DFT results

Experimentally, Cd0.8Ni0.2O (alloy, Fm-3m) has an optical gap of 2.6 eV (film, optical transmittance). When Cd₄NiO₅ [R3̄m, No. 166] (start: HSE06) is calculated with G0W0 from HSE06, the QP energy gap Eg from HSE06-based G0W0 is 1.60 eV, the smallest same-spin direct gap from G0W0 on top of HSE06 is 1.62 eV, the CBM exchange splitting (G0W0, HSE06 starting point) is 0.00 eV and the energy separation between spin-up and spin-down valence band maxima from one-shot GW on HSE06 is 0.00 eV.
When Ag2RuCO2F6 [P-1] (start: HSE06) is calculated with G0W0 from HSE06, the QP energy gap Eg from HSE06-based G0W0 is 4.31 eV, the smallest same-spin direct gap from G0W0 on top of HSE06 is 4.31 eV, the CBM exchange splitting (G0W0, HSE06 starting point) is 1.46 eV and the energy separation between spin-up and spin-down valence band maxima from one-shot GW on HSE06 is 0.70 eV.
When Ag2Co(SO4)F3 [P1] (start: HSE06) is calculated with G0W0 from HSE06, the QP energy gap Eg from HSE06-based G0W0 is 3.43 eV, the smallest same-spin direct gap from G0W0 on top of HSE06 is 3.46 eV, the CBM exchange splitting (G0W0, HSE06 starting point) is 0.00 eV and the energy separation between spin-up and spin-down valence band maxima from one-shot GW on HSE06 is 0.00 eV.
When LiFeCr₄S₈ [P1̄, No. 2] (start: HSE06) is calculated with G0W0 from HSE06, the QP energy gap Eg from HSE06-based G0W0 is 1.29 eV, the smallest same-spin direct gap from G0W0 on top of HSE06 is 1.39 eV, the CBM exchange splitting (G0W0, HSE06 starting point) is 1.31 eV and the energy separation between spin-up and spin-down valence band maxima from one-shot GW on HSE06 is 0.35 eV.